* Co$_{3}$Fe$_{2}$Ni$_{3}$ (space group P4mm, no. 99): PBEsol volume 10.6 Å^3/atom
* MnO$_{2}$Zn (space group C2/m, no. 12): PET-OMat-S (machine-learned potential) volume 10.8 Å^3/atom
* cubic ClCsO$_{4}$ (space group F$\bar{4}$3m, no. 216), (001) plane strained biaxially by +1.6%: PW91 volume 21.4 Å^3/atom [measured: unstrained ClCsO4 (F-43m): volume = 21.01 Å³/atom (diffraction)]
* titanium (space group Im$\bar{3}$m, no. 229): GFN1-xTB (tight binding) volume 17.7 Å^3/atom [measured: volume = 17.68 Å³/atom (298 K, diffraction)]
* MoSeTe (space group R3m, no. 160), (0001) plane strained biaxially by +2.4%: optB86b-vdW volume 23.4 Å^3/atom
* Bi$_{2}$Sb$_{4}$Te$_{9}$ (space group P$\bar{3}$m1, no. 164), (0001) plane strained biaxially by -4.5%: r2SCAN+D3(BJ) volume 32.0 Å^3/atom
* Li$_{2}$NbO$_{6}$Ta (space group Amm2, no. 38): PBE volume 14.4 Å^3/atom
* Co$_{4}$RuSi$_{10}$ (space group C2/m, no. 12), under uniaxial strain of +1.5% in the [010] direction: PBE volume 13.3 Å^3/atom
* Ag$_{9}$Sn$_{5}$ (space group P3m1, no. 156): PET-OMAD-S (machine-learned potential) volume 20.1 Å^3/atom
* ScInN2 (space group C2/m): PET-OMAD-S (machine-learned potential) volume 11.9 Å^3/atom
* ordered AlAs$_{0.25}$P$_{0.75}$ (space group P$\bar{4}$3m, no. 215): r2SCAN volume 21.1 Å^3/atom
* N$_{3}$Sc$_{2}$Y (space group P2$_{1}$/m, no. 11): r2SCAN volume 12.5 Å^3/atom
* ordered In$_{0.625}$Ga$_{0.375}$ (space group C2/m, no. 12): SevenNet-0 (machine-learned potential) (remark: doubtful) volume 24.9 Å^3/atom
* ordered PdGe$_{0.25}$Si$_{0.75}$ (space group R3, no. 146): MACE-MPA-0 (machine-learned potential) volume 14.6 Å^3/atom
* Ni$_{2}$Pb$_{2}$Te$_{5}$ (space group P$\bar{3}$m1, no. 164): rVV10 volume 27.3 Å^3/atom
* HfZr3O8 (space group P-4m2), +0.8% biaxial strain in the (001) plane: r2SCAN volume 11.4 Å^3/atom
* Ag$_{6}$SnZn (space group Pmm2, no. 25), at p = 10 GPa: r2SCAN volume 16.3 Å^3/atom
* ordered Si$_{0.5}$Ge$_{0.5}$C$_{7}$ (space group Imm2, no. 44), (100) plane strained biaxially by +0.75%: GFN1-xTB (tight binding) volume 7.2 Å^3/atom
* Ru2PtAg (space group P3m1), -3% biaxial strain in the (0001) plane: PET-MAD-S 1.6 (machine-learned potential) volume 14.2 Å^3/atom
* Cd$_{4}$Mg$_{3}$SeTe$_{6}$ (space group Cm, no. 8), (001) plane strained biaxially by -1%: PBEsol+D3 volume 31.5 Å^3/atom
* Ga$_{3}$O$_{4}$ (space group Fd$\bar{3}$m, no. 227): PBE volume 11.4 Å^3/atom
* CoV2RuO6 (space group R3), +1% biaxial strain in the (0001) plane: r2SCAN (remark: doubtful: the run may have ended in a false, metastable or unconverged electronic or spin state) volume 9.9 Å^3/atom
* Ge$_{2}$O$_{8}$SiZr (space group Imm2, no. 44), at p = 4 GPa: LDA volume 9.5 Å^3/atom
* zinc metasilicate (space group R3m, no. 160): vdW-DF-C09 volume 10.1 Å^3/atom [measured: ZnSiO3 (C2/c): volume = 11.05 Å³/atom (diffraction)]